First-principles data

BLYP gives Pb2TiSnO6 (Fm-3m) (+1% uniaxial strain along [110]) an E$_{strain}$ of 0.369 meV atom⁻¹ and a σ$_{uniaxial}$ (tensile > 0) of 1.026 GPa.
r²SCAN predicts that moissanite-6H (SiC) (starting from P63mc structure 2) (remark: doubtful: it includes the strain energy of another functional's geometry) has an energy relative to the P63mc (form 1) phase of -0.14 meV atom⁻¹.
PBE predicts that PbBr$_{2}$ (lead bromide) (No. 166) has a m$_{e}$* of 0.45 m0.
PBE gives Li2TaNbO6 (R3) a reciprocal of the direction-averaged inverse hole effective mass of 1.911 m0.
r²SCAN gives ordered WGe$_{0.5}$Si$_{1.5}$ (No. 39) a mean atomic volume of 14 Å3/atom.
HSE06@PBE gives a free-standing 2D crystal of KBiCl$_{4}$ (potassium bismuth chloride) a valence band maximum below the vacuum level of 8.1 eV.
PBEsol predicts that B2 AlRu (No. 221) ((111) biaxial strain, ε = -0.75%) has a D(E) averaged from about 0.2 eV below to about 0.2 eV above E$_{F}$ of 0.767 states/eV per atom, an average Fermi velocity of 5.726 10⁵ m/s, an E$_{strain}$ of 2.183 meV atom⁻¹ and an average in-plane normal stress (+ tensile, − compressive) of -3.448 GPa.
PBEsol gives Cs$_{4}$CdPb$_{3}$Br$_{12}$ (cesium cadmium lead bromide) (No. 229) a calculated minimum direct band gap of 2.259 eV.
HSE06 predicts that a free-standing 2D crystal of ScSbSeTe$_{2}$ (biaxial in-plane strain ε = +2%) has a calculated bandgap of 1.5 eV.
GW (G0W0@PBEsol) gives Ga$_{3}$InSe$_{3}$S (No. 156) (under an applied pressure of 1.5 GPa) a calculated bandgap of 1.4 eV.
PBE gives Si$_{2}$CGe (No. 115) ((001) biaxial strain, ε = +2%) a D(E) averaged from about 0.2 eV below to about 0.2 eV above E$_{F}$ of 0.146 states/eV per atom, an E$_{strain}$ of 5.260 meV atom⁻¹ and an average in-plane normal stress (+ tensile, − compressive) of 2.987 GPa.
SevenNet-0 (machine-learned potential) gives Pb (No. 229) a mean atomic volume of 32 Å3/atom. Experimentally, Pb (Fm-3m) has a volume of 30.32 Å³/atom (diffraction).
MACE-MPA-0 (machine-learned potential) gives Li$_{4}$H$_{3}$O$_{3}$I (No. 11) a mean atomic volume of 14 Å3/atom.
HSE06@PBE predicts that wurtzite ZnSe (P63mc) (+0.75% biaxial strain in the (0001) plane) has a calculated bandgap of 2.4 eV. Measurements on unstrained ZnSe (wurtzite, P63mc) find a band gap of 2.8 eV (0 K, direct).
WC predicts that a free-standing 2D crystal of WTe$_{2}$ (tungsten telluride) (biaxial in-plane strain ε = +0.8%) has a D(E) averaged from about 0.2 eV below to about 0.2 eV above E$_{F}$ of 0.159 states/eV per atom.
r²SCAN predicts that Be2ZnF6 (C222) has a lattice parameter a of 5.000 Å, a cell length b of 9.361 Å, a lattice constant c of 5.711 Å, a crystal density of 2.452 g/cc, a nearest-neighbor distance averaged over all atoms of 1.584 Å and a shortest Be nearest-neighbour distance of 1.543 Å.
PBE0 gives spinel Cr$_{2}$ZnS$_{4}$ (uniaxially strained by -0.5% along [001]) a calculated bandgap of 2.4 eV.
MACE-MPA-0 (machine-learned potential) predicts that Bi$_{2}$AlFeO$_{6}$ (bismuth aluminum iron oxide) (No. 146) (uniaxially strained by +1.5% along [0001]) (remark: not the ground state) has an E$_{strain}$ of 1.341 meV atom⁻¹ and a σ$_{uniaxial}$ (tensile > 0) of 2.287 GPa.
CHGNet 0.3.0 (machine-learned potential) gives Li$_{6}$NBr$_{3}$ (No. 87) (uniaxially strained by -3% along [100]) a mean atomic volume of 18 Å3/atom. As measured, unstrained Li6NBr3 (Fm-3m) has a volume of 17.59 Å³/atom (diffraction).
PBE gives cubic NbKO$_{3}$ (uniaxially strained by -2.4% along [111]) (remark: doubtful) a reciprocal of the direction-averaged inverse hole effective mass of 1.530 m0.
r²SCANh gives ZrSrO$_{2}$Te (No. 123) a calculated minimum direct band gap of 2.872 eV.
PET-OMat-S (machine-learned potential) gives HfWO5 (Pmc21) a Hill shear modulus of 30.06 GPa, a modulus of elasticity (Hill average) of 74.06 GPa, a Poisson's ratio ν$_{H}$ in the Hill approximation of 0.232, a polycrystalline longitudinal elastic wave velocity v$_{l}$ of 3.820 km s⁻¹, a transverse elastic wave velocity in the polycrystal of 2.257 km s⁻¹ and a Θ$_{D}$ (elastic) of 285.2 K.
WC gives intermetallic CoAl$_{3}$ (No. 221) (uniaxially strained by -2.4% along [111]) a D(E) averaged from about 0.2 eV below to about 0.2 eV above E$_{F}$ of 0.371 states/eV per atom.
PBEsol predicts that Ba2Ag2PBi (P-6m2) (+1.5% biaxial strain in the (11-20) plane, other dimensions held) has a calculated bandgap of 0.0 eV.
PBEsol gives Al$_{2}$NP (No. 166) a lattice parameter a of 3.142 Å, a lattice constant c of 16.59 Å, a crystal density of 3.474 g/cc, a nearest-neighbor distance averaged over all atoms of 2.220 Å, a shortest N nearest-neighbour distance of 2.151 Å and a maximum distance from N to its first-shell neighbors of 2.151 Å.
PET-MAD-S 1.6+D3(BJ) (machine-learned potential) gives Ga$_{4}$P$_{2}$AsSb (No. 82) ((110) biaxial strain, ε = +1.6%) an E$_{strain}$ of 5.523 meV atom⁻¹ and an average in-plane normal stress (+ tensile, − compressive) of 2.349 GPa.
PBEsol gives a free-standing 2D crystal of GeSc$_{2}$SeTe$_{3}$ (remark: doubtful) a valence band maximum below the vacuum level of 4.8 eV.
SevenNet-0+D3(BJ) (machine-learned potential) gives Mg$_{2}$GeSiO$_{6}$ (No. 146) a Hill shear modulus of 99.96 GPa, a modulus of elasticity (Hill average) of 252.9 GPa, a C$_{11}$ of 368.6 GPa, a C$_{12}$ of 140.7 GPa, a C$_{13}$ of 79.67 GPa and a C$_{33}$ of 298.3 GPa.
PBE gives Ruddlesden-Popper Sr3Mo2O7 (I4/mmm) (-1% biaxial strain in the (001) plane) a D(E) averaged from about 0.4 eV below to about 0.4 eV above E$_{F}$ of 0.378 states/eV per atom and an average in-plane normal stress (+ tensile, − compressive) of -2.991 GPa.
PBEsol gives BiSbS$_{3}$ (No. 5) a mean atomic volume of 24 Å3/atom.
PBEsol+U gives a free-standing 2D crystal of MgSn$_{3}$O$_{4}$ (magnesium tin oxide) a m$_{e}$* of 0.61 m0.
PET-MAD-S 1.6 (machine-learned potential) gives Li$_{2}$CuN (lithium copper nitride) (No. 156) (uniaxially strained by +1.5% along [11$\bar{2}$0]) an E$_{strain}$ of 0.706 meV atom⁻¹ and a σ$_{uniaxial}$ (tensile > 0) of 1.421 GPa.